Computed values

[B3LYP] IrSe2 [Pnma]: a = 21.388 Å, cell parameter along the b axis = 3.812 Å, lattice constant c = 6.070 Å; vs lab value: a = 20.94, b = 3.74, c = 5.93 Å (diffraction, on the paper's own axes)
[rev-vdW-DF2] EuO [#225]: bulk elastic modulus = 107 GPa; vs lab value: bulk modulus 97 GPa (halite, isothermal)
[r2SCANh] Pb2O3 [#14]: enthalpy of formation = -1.06 eV/atom; vs lab value: formation enthalpy -491.7 kJ/mol, or -1.019 eV/atom (298 K)
[HSE06 hybrid DFT] CdI2-type TiTe2: enthalpy of formation = -0.83 eV/atom; vs lab value: formation enthalpy -50.9 kcal/mol
[AM05] C14 Laves phase NbFe2 [#194]: total magnetic moment per atom = 0.13 Bohr magnetons per atom
[PBE0] Tl2Hg3S4 [#15]: calculated E_gap = 3.16 eV; vs lab value: optical gap 2.05 eV (at an unstated temperature)
[optB86b-vdW] pyrophanite (MnTiO3) [R-3]: Mn spin moment = 3.88 Bohr magnetons; vs lab value: ordered moment 4.55 μB (trigonal, for Mn, 4.2 K)
[SCAN] L12 ErPt3: volume per atom = 16.3 Å^3/atom; vs lab value: volume 16.63 Å³/atom (diffraction)
[optB88-vdW] galenobismutite (PbBi2S4): bulk elastic modulus = 47 GPa; vs lab value: bulk modulus 51 GPa (galenobismutite, single crystal, third-order Birch-Murnaghan fit to 20.9 GPa, X-ray diffraction under pressure)
[HSE06+D3] CdSb [#61]: a = 6.369 Å, cell parameter along the b axis = 8.198 Å, lattice constant c = 8.460 Å; vs lab value: a = 6.47 Å (300 K, on the paper's own axes)
[BLYP] rock-salt EuS [Fm-3m] (remark: the same as without the splitting, since it is a metal in BLYP): top Γ-point phonon frequency ν_max with the long-range dipole-dipole (LO-TO) correction = 170 1/cm; vs lab value: zone-centre LO phonon 278 cm⁻¹ (cubic, 2 K, IR measurement)
[HISS] K3CdB5O10 [#14], on the r2SCAN structure: calculated minimum direct band gap = 6.65 eV
[r2SCAN+rVV10, corrected for spin-orbit coupling] Sn2P2S6 [Pc]: calculated E_gap = 2.10 eV
[r2SCANh] marcasite-type FeSe2 [#58]: a = 4.766 Å, cell parameter along the b axis = 5.766 Å, lattice constant c = 3.594 Å; vs lab value: a = 4.783, b = 5.777, c = 3.579 Å (50 K, diffraction, on the paper's own axes)
[DFT (PBEsol)] InNbO4 [P2/c]: bulk elastic modulus = 174 GPa; vs lab value: bulk modulus 179 GPa (powder, synchrotron X-ray diffraction under pressure)
[BEEF-vdW] Cu3Mg(OH)6Cl2 [#164]: volume per atom = 11.6 Å^3/atom; vs lab value: volume 10.88 Å³/atom (293 K, diffraction)
[vdW-DF2] tetragonal Pb3O4: a = 9.192 Å, lattice constant c = 6.945 Å; vs lab value: a = 8.8, c = 6.56 Å (minium)
[OFR2] villiaumite (NaF) (remark: without LO-TO splitting): ω_max(Γ) = 264 1/cm; vs lab value: highest zone-centre phonon 250.5 cm⁻¹
[r2SCANh] spinel Ni3S4: a = 9.550 Å; vs lab value: a = 9.48 Å
[PBE+D3] Zn3P2S8 [#118]: volume per atom = 20.8 Å^3/atom; vs lab value: volume 21.31 Å³/atom (diffraction)
[RPBE] Pd3Pb [Pm-3m]: volume per atom = 17.9 Å^3/atom; vs lab value: volume 16.16 Å³/atom (diffraction)
[r2SCAN meta-GGA] YGa2 [P6/mmm]: enthalpy of formation = -0.77 eV/atom; vs lab value: formation enthalpy -0.706 eV per atom (give or take 0.024, by direct synthesis calorimetry)
[revPBE+D3] Ni2HfGa [Fm-3m]: a = 6.001 Å; vs lab value: a = 6.045 Å (diffraction)
[r2SCANh] face-centered cubic Pb: a = 4.978 Å; vs lab value: a = 4.95 Å (298 K, bulk)